First-principles data

With DFT (LDA), we obtain for Y2Co5As2 in P4/mmm a mean atomic volume of 14 A^3/atom.
With DFT (r2SCAN), we obtain for Zn2CdMg4STe6 in Cm a mean atomic volume of 31 A^3/atom.
Calculations on Rb2AuCuTe2 in C2/m with DFT (r2SCAN) yield a mean atomic volume of 39 A^3/atom.
Calculations on Ni2Al3 in I4/mmm with MEAM (force field) (remark: doubtful: it relaxed to a cell whose proportions differ from the given one's by over 8%) yield a mean atomic volume of 13 A^3/atom.
Calculations on ZnAs2F12 in P-1 (under 3 GPa pressure) with r2SCAN+D3(BJ) yield a mean atomic volume of 11 A^3/atom.
With DFT (PBEsol), we obtain for Ta4Rh in I4/m a mean atomic volume of 17 A^3/atom.
With PET-MAD-S 1.6 (machine-learned potential), we obtain for InGaO3 in P61 a mean atomic volume of 16 A^3/atom. Experiment gives InGaO3 (P63/mmc) a volume of 11.42 Å³/atom (diffraction).
With PET-OMat-S (machine-learned potential), we obtain for Cd4HgZnTe6 in P3m1 a mean atomic volume of 35 A^3/atom.
With DFT (r2SCAN), we obtain for Pb4MgSe2Te3 in I4mm a mean atomic volume of 31 A^3/atom.
Calculations on Ti3Co7 in C2/m (under 10 GPa pressure) with SevenNet-0 (machine-learned potential) yield a mean atomic volume of 11 A^3/atom.
With PET-OMAD-S (machine-learned potential), we obtain for TaRh2Al5 in Cm a mean atomic volume of 15 A^3/atom.
With OFR2, we obtain for ScInPbCl6 in P312 (ε_[0001] = +1%, uniaxial) a mean atomic volume of 30 A^3/atom.
Calculations on D022 NbAl3 with DFT (LDA) yield a mean atomic volume of 15 A^3/atom.
With hybrid DFT (HSE06), we obtain for CsPbBr3 in R-3c a mean atomic volume of 42 A^3/atom. In the lab, CsPbBr3 (Pnma) shows a volume of 39.66 Å³/atom (293 K, diffraction).
With rSCAN, we obtain for SnTiH6 in Fm-3m a mean atomic volume of 13 A^3/atom.
Calculations on Y2Ru3RhB4C2 in C222 with DFT (r2SCAN) yield a mean atomic volume of 12 A^3/atom.
Calculations on ordered InP0.25As0.25Sb0.5 in Aem2 with GAM yield a mean atomic volume of 33 A^3/atom.
With rev-vdW-DF2, we obtain for Pd3SeS5 in R3 ((0001) biaxial strain, ε = +2%) a mean atomic volume of 18 A^3/atom.
Calculations on In3CdBi in P21/m with DFT (PBEsol) yield a mean atomic volume of 26 A^3/atom.
Calculations on Au6CdPb in Pmm2 with hybrid DFT (HSE06) yield a mean atomic volume of 19 A^3/atom.
With hybrid DFT (HSE06), we obtain for phi-AgIn2 in I4/mcm (ε_[110] = +1%, uniaxial) a mean atomic volume of 23 A^3/atom. In experiments on unstrained AgIn2 (I4/mcm), the volume is 22.17 Å³/atom (diffraction).
With PET-OMat-S (machine-learned potential), we obtain for cubic CaSiO3 perovskite a mean atomic volume of 9 A^3/atom. Experimentally, CaSiO3 (P-1) has a volume of 12.56 Å³/atom (diffraction).
Calculations on VGa in Cmcm with PET-MAD-S 1.6 (machine-learned potential) yield a mean atomic volume of 14 A^3/atom.
With DFT (PBEsol), we obtain for γ′-Ni3Al in Pm-3m a mean atomic volume of 11 A^3/atom.